Calculated properties

When Rb2HgO2 [I4/mmm] (-3% biaxial strain in the (110) plane) is calculated with HSE06@PBE, the calculated direct band gap is 3.771 eV. We ran SG4 on 9R-ZnS and found that its calculated direct band gap is 2.185 eV. In experiments on ZnS (β, F-43m), the band gap is 3.54 eV (300 K). When Al2 C1 O1 [R$\bar{3}$m, no. 166] (+3% (11$\bar{2}$0) biaxial strain, out-of-plane dimension fixed) is calculated with r²SCAN, the calculated direct band gap is 0.841 eV. When Al2 Ga1 Sb3 [Pmn2$_{1}$, no. 31] is calculated with HSE06, the calculated direct band gap is 1.649 eV. When Mg1 Se1 [P4$_{2}$/mnm, no. 136] is calculated with evGW@r²SCAN, the calculated direct band gap is 4.898 eV. In the lab, Mg1 Se1 (zincblende, F-43m) shows a band gap of 4.0 eV. We ran mBJ on Ga6 N8 Sn1 Zn1 [P$\bar{4}$2m, no. 111] and found that its calculated direct band gap is 1.868 eV. We ran r²SCAN+rVV10 on Al2 Se5 [C2/m, no. 12] and found that its calculated direct band gap is 1.744 eV. We ran GW (G0W0 from r²SCAN) on ordered AgInTe$_{0.5}$Se$_{1.5}$ [C2, no. 5] and found that its calculated direct band gap is 0.829 eV. When Au1 K5 O2 Te1 [P4/mmm, no. 123] is calculated with r²SCAN, the calculated direct band gap is 1.667 eV. We ran rev-vdW-DF2 on Ga1 S1 [R$\bar{3}$m, no. 166] (uniaxially strained by -1% along [11$\bar{2}$0]) and found that its calculated direct band gap is 1.397 eV. In the lab, Ga1 S1 (3-layer polytype, R-3m) shows a band gap of 2.55 eV (film, room-temperature photoluminescence). When NaH$_{3}$N$_{3}$C$_{3}$O$_{3}$Cl [R3m, no. 160] (-2.25% (0001) biaxial strain, out-of-plane dimension fixed) is calculated with HSE06, the calculated direct band gap is 6.599 eV. When Mo1 N2 [P$\bar{6}$m2, no. 187] (16 GPa) is calculated with HSE06, the calculated direct band gap is 1.950 eV. We ran r²SCAN+D3(BJ) on Ag1 Cd1 Na1 S2 [P3m1, no. 156] and found that its calculated direct band gap is 0.305 eV. We ran HSE12 on Ge1 O5 Sc2 [Cmc2$_{1}$, no. 36] and found that its calculated direct band gap is 6.011 eV. We ran PBEsol on YSc3In2N6 [P3m1] (+4.5% biaxial strain in the (10-10) plane) and found that its calculated direct band gap is 0.800 eV. We ran HSE06 on Be1 Mg1 Te4 Zn2 [R3m, no. 160] (-2.4% (10$\bar{1}$0) biaxial strain, out-of-plane dimension fixed) and found that its calculated direct band gap is 2.745 eV, its elastic strain energy is 12.21 meV/atom and its average in-plane stress (σ$_{xx}$ + σ$_{yy}$)/2 (tensile > 0) is -3.018 GPa. When Cl3 Cs2 F1 H2 [Fmm2, no. 42] (uniaxial ε_[100] = +2.4%, ε$_{⊥}$ = 0) is calculated with r²SCAN, the calculated direct band gap is 5.386 eV. When Ag1 Cu1 Si1 Te4 Zn1 [I$\bar{4}$, no. 82] is calculated with HSE06, the calculated direct band gap is 1.001 eV. We ran LDA on ordered Mg$_{0.2}$Zn$_{0.8}$Se$_{0.6}$Te$_{0.4}$ [R3m, no. 160] (+1% isotropic strain within the (0001) plane) and found that its calculated direct band gap is 0.489 eV. We ran HSE06+D3(BJ) on Cl1 Sb1 Se1 [P6$_{3}$mc, no. 186] and found that its calculated direct band gap is 1.362 eV. We ran GW (G0W0 from r²SCAN) on Br1 Cl2 O1 V1 [C2/m, no. 12] and found that its calculated direct band gap is 2.577 eV. We ran r²SCAN on Ba1 F1 Na1 S1 [P4/nmm, no. 129] and found that its calculated direct band gap is 3.913 eV. We ran mBJ on Ge1 Mg1 N2 [R$\bar{3}$m, no. 166] (+3% isotropic strain within the (10$\bar{1}$0) plane) and found that its calculated direct band gap is 3.743 eV. Experimentally, Ge1 Mg1 N2 (Pna21) has a band gap of 4.28 eV (film, optical transmittance). We ran HSE06 on CuPt-ordered Ga$_{0.5}$Al$_{0.5}$As and found that its calculated direct band gap is 1.329 eV. When alpha-Bi2SeO5 [Aem2] (+1.6% uniaxial strain along [001], other dimensions held) is calculated with HSE12+SOC, the calculated direct band gap is 4.153 eV. We ran HSE06 on Na1 Nb1 Te2 [P$\bar{6}$m2, no. 187] and found that its calculated direct band gap is 1.153 eV. We ran revPBE0 on Li2MgCdP2 [P-4m2] and found that its calculated direct band gap is 3.004 eV. We ran HSE06 on ordered Al$_{0.5}$In$_{0.5}$O [I4mm, no. 107] (uniaxial ε_[110] = +2%, ε$_{⊥}$ = 0) and found that its calculated direct band gap is 3.303 eV. When ordered K$_{1.5}$Na$_{0.5}$ZnSe$_{2}$ [Cm, no. 8] is calculated with PBEsol, the calculated direct band gap is 2.012 eV. We ran CAM-B3LYP on Ag1 Hg2 Sc1 Se4 [I$\bar{4}$2m, no. 121] and found that its calculated direct band gap is 3.966 eV. When O3 W1 [P$\bar{4}$2$_{1}$m, no. 113] (+1.5% isotropic strain within the (001) plane) is calculated with B3LYP, the calculated direct band gap is 3.374 eV. As measured, unstrained O3 W1 (P21/c) has a smallest direct gap of 3.5 eV (direct optical gap, photoelectrochemical). When Ir1 Nb1 Pb1 [F$\bar{4}$3m, no. 216] is calculated with HSE06, the calculated direct band gap is 1.924 eV.